- Mg3S2Se (space group #156), Te_{S} defect (site 2 of 2), 1 in 8: DFT-PBE (remark: doubtful: it includes the strain energy of another functional's geometry) substitution energy 1.36 eV
- L12 ZrIr3 (space group #221): DFT-PBEsol N(E) within ~0.2 eV of E_F 0.699 states/eV per atom, ⟨v_F⟩ 5.066 10⁵ m/s
- SnCSi6 (space group R3m): GFN1-xTB (tight binding) N(E) within ~0.4 eV of E_F 0.318 states/eV per atom
- GeS (space group #160), two-dimensional (2D) nanosheet, 3 layers: DFT (LDA) (remark: doubtful) electron affinity 5.58 eV [experimental value: GeS (Pnma): electron affinity = 4.11 eV (photoemission ionisation energy minus band gap)]
- ordered Al0.25Ga0.75Se0.25S0.75 (space group #156): DFT (LDA) (remark: doubtful) conduction-band effective mass 0.18 m₀
- ZnRh2O4 spinel: DFT-PBE volume per atom 11.4 Å³/atom [experimental value: volume = 11.12 Å³/atom (diffraction)]
- ordered Mo0.25W0.75Se0.5Te1.5, two-dimensional (2D) nanosheet: PW91+SOC (remark: doubtful: it includes the strain energy of another functional's geometry) ΔE_mix vs. isostructural 2D W2SeTe3 and 2D Mo2SeTe3 1.231 meV per atom
- ordered Hf0.5Ti0.5NF (space group #6), O_{F} defect (next to 2 Hf and 1 Ti), 1 in 8: DFT-PBEsol lattice parameter a 4.837 Å, cell parameter along the b axis 3.214 Å, length of lattice vector c 4.748 Å, ⟨d⟩ from the doped site to its 3 NNs 2.079 Å, ΔV/V (per-atom volumes) -0.861 %
- greenockite (CdS), V_{Cd}[0] defect, 36-atom cell: DFT-PBEsol mean outward relaxation of the nearest neighbours around the defect -0.121 Å, maximum displacement of a host atom from its unrelaxed position 0.134 Å
- LiH2N (space group #5), V_{H}[0] defect (site 2 of 2), 32-atom cell, from the pure elements: PET-OMat-S (machine-learned potential) E_form 2.51 eV
- Na3LiAgCl3Br2 (space group Imm2), (100) surface, 7.9 Å film: DFT-PBEsol ionization potential (IP) 5.53 eV
- LiIr3 (space group #44), Pd_{Ir} defect (next to 8 Ir and 4 Li), 16.7% Pd: DFT-PBEsol lattice parameter a 2.668 Å, cell parameter along the b axis 8.691 Å, length of lattice vector c 4.655 Å, ⟨d⟩ from the doped site to its 12 NNs 2.669 Å, ΔV/V (per-atom volumes) 0.160 %
- CaGaGe (space group #194), Ge_{Ga}[0] defect, 36-atom cell, from the pure elements: PET-OMAD-S (machine-learned potential) E_form 0.39 eV
- CdH2 (space group #225): r2SCAN+D3(BJ)-ATM volume per atom 10.6 Å³/atom
- Ta2Nb2CN3 (space group P3m1), (11-20) surface, 7.5 Å film: DFT-r2SCAN N(E) within ~0.2 eV of E_F 0.510 states/eV per atom
- geikielite (MgTiO3) (space group R-3): DFT-PBE calculated E_g 3.56 eV [experimental value: band gap = 3.7 eV (geikielite)]